formula & space group & system & functional & remark & result & observed \\
\hline
orthorhombic Cu$_{3}$BiS$_{4}$ & Pmn2$_{1}$ & Sn$_\text{Bi}$ defect, substituted fraction x = 1/4 & r2SCAN & - & lattice constant a 7.606 Å; lattice constant b 6.558 Å; lattice constant c 6.390 Å; mean distance from the doped site to its 4 nearest neighbours 2.460 Å; change in volume per atom -1.214 % & - \\
cubic RhInBi & F$\bar{4}$3m & Ir$_\text{Rh}$ defect, substituted fraction x = 1/8 & r2SCAN & - & lattice constant a 6.495 Å; mean distance from the doped site to its 8 nearest neighbours 2.819 Å; change in volume per atom 0.172 % & - \\
monoclinic Nb$_{2}$Mo$_{2}$CN$_{3}$ & P2/m & O$_\text{N}$ defect (site 2 of 3), substituted fraction x = 1/12 & r2SCAN & - & lattice constant a 5.108 Å; lattice constant b 2.947 Å; lattice constant c 5.530 Å; mean distance from the doped site to its 6 nearest neighbours 2.239 Å; change in volume per atom 0.333 % & - \\
BaTiV2O8 & C2/m & As substituting for O (site 1 of 3), 1 in 32 & r2SCAN & - & lattice constant a 8.822 Å; lattice constant b 5.596 Å; lattice constant c 7.578 Å; change in volume per atom 1.453 % & - \\
hexagonal Zr$_{3}$O & P6$_{3}$22 & Mo$_\text{Zr}$ defect, substituted fraction x = 1/18 & r2SCAN & - & lattice constant a 5.626 Å; lattice constant c 5.170 Å; mean distance from the doped site to its 2 nearest neighbours 2.201 Å; change in volume per atom -1.737 % & - \\
hexagonal perovskite NaBa$_{3}$Ru$_{2}$O$_{9}$ & - & Mn$_\text{Ru}$ defect, substituted fraction x = 1/4 & r2SCAN & not the ground state & lattice constant a 5.838 Å; lattice constant c 14.41 Å; mean distance from the doped site to its 6 nearest neighbours 1.903 Å; change in volume per atom -1.549 % & - \\
orthorhombic Cs$_{2}$Li$_{3}$GaO$_{4}$ & Ibam & - & r2SCAN & - & lattice constant a 5.021 Å; lattice constant b 9.987 Å; lattice constant c 11.86 Å & - \\
trigonal In$_{8}$P$_{4}$As$_{3}$Sb & P3m1 & - & r2SCAN & - & lattice constant a 4.275 Å; lattice constant c 28.20 Å & - \\
antifluorite Li$_{2}$O & - & B$_\text{Li}$ defect, substituted fraction x = 1/32 & r2SCAN & - & lattice constant a 4.650 Å; mean distance from the doped site to its 4 nearest neighbours 1.989 Å; change in volume per atom 5.137 % & - \\
rhombohedral Sc$_{6}$TeO$_{12}$ & R$\bar{3}$ & - & HSE06 & - & lattice constant a 9.245 Å; lattice constant c 8.721 Å & a = 9.245, c = 8.734 Å (rhombohedral, 298 K, powder XRD) \\
rhombohedral In$_{3}$Ga$_{4}$AlN$_{8}$ & R3m & - & r2SCAN & - & lattice constant a 3.294 Å; lattice constant c 65.27 Å & - \\
TaMo3C2N2 & P-6m2 & Cl substituting for C, 1 in 8 & r2SCAN & - & lattice constant a 2.938 Å; lattice constant c 11.46 Å; mean distance from the doped site to its 6 nearest neighbours 2.375 Å; change in volume per atom 2.942 % & - \\